Simulation summary

1. CdCl6K4 [R-3c, rhombohedral], biaxially strained by +1.5% in the (0001) plane: revM06 calculated Eg 6.89 eV
2. C8H20Cl4Se2Sn [P2_1/c, monoclinic]: r2SCAN+D3(BJ)-ATM mh* (harmonic average over directions) 3.066 m₀
3. WRu3 [Imm2]: DFT-LDA calculated Eg 0.00 eV
4. LiLa2NbO6 [P21/c], +1.2% biaxial strain in the (001) plane: DFT (PBEsol) calculated Eg 3.43 eV
5. Ag2NiW3 [P4/mmm, tetragonal]: PET-OMat-S (machine-learned potential) polycrystalline shear modulus in the Voigt-Reuss-Hill approximation 47.20 GPa, E_VRH 131.1 GPa, c11 367.4 GPa, c12 101.5 GPa, c13 154.0 GPa, c33 239.8 GPa
6. Mn2Mg5Ga [Pbam]: r2SCAN+rVV10 ΔHf 0.01 eV atom⁻¹
7. AlCsTe2 [C2/c, monoclinic]: DFT (PBEsol) lowest zone-centre optic mode frequency (negative when imaginary) 23.84 cm⁻¹
8. AgCo4Cu [Amm2, orthorhombic]: EAM (force field) lowest zone-centre optic mode frequency (negative when imaginary) 116.8 cm⁻¹
9. Ir3Ru3V2 [R-3m, rhombohedral], sheared by +5.4% between the [0001] and [11-20] axes: PBEsol+SOC average DOS within approximately ±0.2 eV of the Fermi level 0.783 states/eV per atom
10. AgI3 [R-3m, rhombohedral]: AM05 cell volume per atom 39.1 Å^3/atom
11. Al3As4B [Cm, monoclinic]: SevenNet-l3i5+D3(BJ) (machine-learned potential) polycrystalline shear modulus in the Voigt-Reuss-Hill approximation 33.54 GPa, E_VRH 86.57 GPa, νH 0.291, empirically predicted hardness HV 5.064 GPa, polycrystalline longitudinal sound velocity 5.328 km/s, polycrystalline transverse sound velocity 2.895 km/s
12. RuPtCu2Al2 [Fmm2]: r2SCAN meta-GGA average DOS within approximately ±0.2 eV of the Fermi level 0.479 states/eV per atom
13. LiBi4Ta3O14 [C2/c]: r2SCAN+D3(BJ) static dielectric constant ε0 66.6; vs expt.: static permittivity = 65.1 (polycrystal, 97.6% dense, microwave TE01δ dielectric resonator)
14. C2Fe2Sm [I4/mmm, tetragonal]: PBEsol+SOC average DOS within approximately ±0.2 eV of the Fermi level 1.912 states/eV per atom, maximum atom-resolved spin moment 5.342 μ_B, maximum absolute site-resolved orbital moment m_orb 1.591 μ_B
15. SSiU [P4/nmm, tetragonal], (001)-plane biaxial strain: +2.4%, cell clamped out of plane: LDA (VWN) calculated Eg 0.00 eV
16. ordered SnS1.25Te0.75 [P3m1, trigonal]: r2SCAN+D3(BJ) cell volume per atom 26.3 Å^3/atom